| Compound | Space group | System | Method | Remark | Result | lab value |
|---|---|---|---|---|---|---|
| TiRu5Si4 | P4/mmm, #123 | - | DFT (r2SCAN) | - | lowest ω_opt(Γ) (< 0 if imaginary) 62.77 cm-1 | - |
| Hf2TiSe3Te3 | P3m1, #156 | P = 1.5 GPa | DFT (r2SCAN) | - | calculated energy band gap 0.00 eV | - |
| MgIn2SiO6 | R-3 | - | MGGAC | - | m_e* 0.32 mₑ | - |
| CsCO3 | R-3c, #167 | - | DFT (r2SCAN) | - | heat of formation -1.44 eV atom⁻¹ | - |
| BiCuO4 | Cmmm, #65 | -0.5% equibiaxial strain in (001) | hybrid DFT (HSE06) | without LO-TO splitting | highest phonon wavenumber at q = 0 (without LO–TO splitting) 725 cm-1 | - |
| ordered Cd0.5Zn0.5Se0.25Te0.75 | R3m, #160 | - | evGW0@r2SCAN | - | calculated energy band gap 1.30 eV | - |
| rutile VO2 | P42/mnm | - | DFT (PBEsol) | - | near-Fermi-level density of states (DOS, window half-width ≈ 0.4 eV) 0.546 states/eV per atom; spin polarisation in the vicinity of the Fermi level 68.42 %; highest spin moment of any atom 0.860 μB | - |
| BeZn4Se4Te | Cm, #8 | - | DFT (PBEsol) | doubtful | hole eff. mass (directional harmonic avg.) 0.274 mₑ | - |
| NaLiZnS2 | P3m1, #156 | - | DFT (r2SCAN) | - | calculated energy band gap 2.51 eV | NaLiZnS2 (alloy, P-3m1): band gap = 3.41 eV (UV-Vis transmission) |
| Li2PbGeS4 | I-42m, #121 | lattice parameters set to Li2PbGeSe4 values | hybrid DFT (HSE06) | - | calculated smallest direct gap 3.001 eV | - |
| ordered Mg0.25Hg0.25Zn0.25Cd0.25Te | Cm, #8 | - | SevenNet-l3i5 (machine-learned potential) | without LO-TO splitting | highest phonon wavenumber at q = 0 (without LO–TO splitting) 226 cm-1 | - |
| RbScSbH | P3m1, #156 | - | DFT (r2SCAN) | - | crystallographic density D_x 3.350 g/cm^3; ⟨d_NN⟩ 2.390 angstrom; a-axis lattice constant 4.762 angstrom; lattice parameter c 6.389 angstrom; average first-shell bond length around the Sc site 1.897 angstrom | - |
| Hf4RhPd | P4/mmm, #123 | - | DFT (PBEsol) | - | heat of formation -0.56 eV atom⁻¹ | - |
| HfAgZn4 | P4/mmm | - | PET-MAD-S 1.6 (machine-learned potential) | - | arithmetic mean of the Voigt and Reuss shear moduli 36.59 GPa; VRH Young's modulus 97.36 GPa; stiffness matrix element C11 119.3 GPa; stiffness matrix element C12 88.40 GPa; stiffness matrix element C13 82.05 GPa; stiffness matrix element C33 117.9 GPa | - |
| ErCu4Zn | F-43m, #216 | - | DFT (r2SCAN) | - | average volume per atom 14.4 Å^3/atom | - |
| Al2CO | P-4m2, #115 | +2% equibiaxial strain in (001) | PET-OMAD-S (machine-learned potential) | - | average lattice thermal conductivity at 300 K 55.60 W m-1 K-1; lattice thermal conductivity perpendicular to the c axis at 300 K 62.35 W m-1 K-1; c-axis component of the lattice thermal conductivity tensor at 300 K 42.08 W m-1 K-1; orientation-averaged phonon thermal conductivity at 300 K for isotopically pure material 55.68 W m-1 K-1 | - |
| Sr2BaAl | P4mm | - | hybrid DFT (HSE06) | - | calculated energy band gap 0.00 eV | - |
| Rb2TlI3 | Immm, #71 | - | PET-OMat-S (machine-learned potential) | - | average volume per atom 50.0 Å^3/atom | - |
| Nb3Ru | Pm-3n | - | PET-OMAD-S (machine-learned potential) | - | heat of formation -0.19 eV atom⁻¹ | - |
| alpha-GeTe | R3m | +1% biaxial strain in the (0001) plane | hybrid DFT (HSE06) | - | calculated smallest direct gap 1.067 eV | - |
| Co3CuAl2 | P4mm, #99 | - | hybrid DFT (HSE06) | doubtful: it relaxed to a cell whose proportions differ from the given one's by over 8% | near-Fermi-level density of states (DOS, window half-width ≈ 0.2 eV) 0.285 states/eV per atom; spin polarisation in the vicinity of the Fermi level -21.94 %; arithmetic mean of the Voigt and Reuss shear moduli 64.22 GPa; VRH Young's modulus 163.4 GPa; stiffness matrix element C11 161.6 GPa; stiffness matrix element C12 105.5 GPa | - |
| NiPtF6 | R-3, #148 | - | HSEsol | - | magnetic moment 0.25 μB per atom | saturation moment per atom = 0.136 μB (LiSbF6 type, 4.2 K, magnetization vs 1/H) |
| VWAl | I4mm | - | DFT (PBEsol) | without LO-TO splitting | highest phonon wavenumber at q = 0 (without LO–TO splitting) 366 cm-1 | - |
| LaAgCuZn3 | P-6m2, #187 | - | DFT (PBEsol) | - | near-Fermi-level density of states (DOS, window half-width ≈ 0.2 eV) 0.495 states/eV per atom; arithmetic mean of the Voigt and Reuss shear moduli 41.68 GPa; VRH Young's modulus 108.8 GPa; stiffness matrix element C11 143.0 GPa; stiffness matrix element C12 63.99 GPa; stiffness matrix element C13 65.18 GPa | - |
| BeCd3Te4 | Pmm2 | - | DFT (r2SCAN) | - | average volume per atom 31.7 Å^3/atom | - |
| W6SiAs | Pm-3 | - | PET-MAD-S 1.6 (machine-learned potential) | without LO-TO splitting | highest phonon wavenumber at q = 0 (without LO–TO splitting) 306 cm-1 | - |
| BaMg2AgAu | I4mm, #107 | - | HISS+SOC | - | calculated energy band gap 0.00 eV | - |
| ordered Sn0.5Si0.5HfO4 | C2/m, #12 | - | hybrid DFT (HSE06) | - | calculated energy band gap 3.75 eV | - |
| RuNiCuAl2 | I4mm, #107 | - | DFT (r2SCAN) | - | heat of formation -0.52 eV atom⁻¹ | - |
| HgGa4P4Se | R3m, #160 | - | DFT (PBEsol) | - | calculated smallest direct gap 0.752 eV | - |
| BaZnAgGe2 | I-4m2 | - | PET-OMAD-S (machine-learned potential) | - | B_0 61 GPa | - |
| Ga2AlBP4 | P3m1 | +3% biaxial strain in the (10-10) plane, other dimensions held | DFT (r2SCAN) | - | energy relative to the unstrained structure 24.12 meV/atom; average in-plane stress (σ_xx + σ_yy)/2 (tensile > 0) 6.609 GPa | - |